Calculated properties

In experiments on NaAsS2 (P21/c), the band gap is 2.23 eV. Calculations on NaAsS2 (P21/c) (on the r2SCAN structure) with evGW0 yield a theoretical band gap of 2.68 eV.